compound	space group	functional	remark	E_form [eV atom⁻¹]	lab value
Mg2CdSnSe4	C2	SevenNet-l3i5 (machine-learned potential)	-	-0.79	-
C10F8N2	P21/c	MS-PBEl	doubtful: it includes the strain energy of another functional's geometry	-0.51	-
Ti5Al3	I4/mcm	DFT-PBEsol	-	-0.27	-
Mg2NiPdO6	R3	DFT-PBEsol	-	-1.48	-
copper zinc tin sulphide	Ama2	DFT (r2SCAN)	-	-0.49	Cu2ZnSnS4 (I-4): formation enthalpy -468 kJ/mol (at 298 K, by reaction calorimetry from simple sulphides)
Pb3ZnSTe3	R3m	DFT-PBEsol	-	-0.22	-
NbCo6Ni5	Cmmm	SevenNet-l3i5 (machine-learned potential)	-	0.02	-
BaSr2Hg4	Immm	TM	doubtful: it includes the strain energy of another functional's geometry	-0.48	-
Ge3Sn5	Fmm2	DFT (r2SCAN)	-	0.05	-
Rh3Te2	R32	PET-OMat-S (machine-learned potential)	-	-0.21	-
cubic K2SnBr6	Fm-3m	PET-MAD-S 1.6 (machine-learned potential)	-	-1.48	K2SnBr6 (phase not stated): formation enthalpy -1218 kJ/mol (298 K)
Pd3Ni2AgIn2	R3m	RPA@r²SCAN	-	-0.24	-
Fe3RhPt2	P3m1	DFT (r2SCAN)	-	0.00	-
MnPt5	Cmmm	DFT-PBEsol	-	-0.22	-
Ca2Co3Cd	R-3m	DFT-PBEsol	-	0.12	-
Hg2Cd5S7	I-4m2	DFT (r2SCAN)	-	-0.65	-
Cu2MnCl4	I-4	hybrid DFT (HSE06)	-	-1.03	-
LiY2RuO6	C2/m	SevenNet-l3i5 (machine-learned potential)	-	-2.37	-
Sr2TeI2	P-3m1	r²SCAN+D3(BJ)	-	-2.14	-
Cs3Au2Cl3IBr	I-4m2	SCAN+rVV10	doubtful: it includes the strain energy of another functional's geometry	-1.30	-
C6H4F4Cl2N2	P-1	DFT (LDA)	doubtful: it includes the strain energy of another functional's geometry	-0.59	-
TlBiSTe	R3m	optPBE-vdW	-	-0.42	-
Cd3Zn2STe4	R3m	r²SCAN+rVV10	-	-0.51	-
In6P3NSb2	P3m1	WC	doubtful: it includes the strain energy of another functional's geometry	0.01	-
SnHg2STe2	P-3m1	mBEEF	doubtful: it includes the strain energy of another functional's geometry	-0.06	-
Pd3Ga	P63/mmc	OFR2	-	-0.44	-
Na2PbGe2Te4	C2/m	DFT-PBEsol	-	-0.39	-
Y2SnN	P63/mmc	PET-MAD-S 1.6 (machine-learned potential)	-	-1.33	-
IrRh6In	P4/mmm	DFT-PBEsol	-	-0.10	-
Fe2Pd3Pt2Ni	Pmm2	DFT (r2SCAN)	-	-0.12	-
Sc2MnCo3	Cmmm	PET-OMat-S (machine-learned potential)	-	-0.22	-
Ti2SnSe6	C2/m	DFT (LDA)	doubtful: it includes the strain energy of another functional's geometry	-0.84	-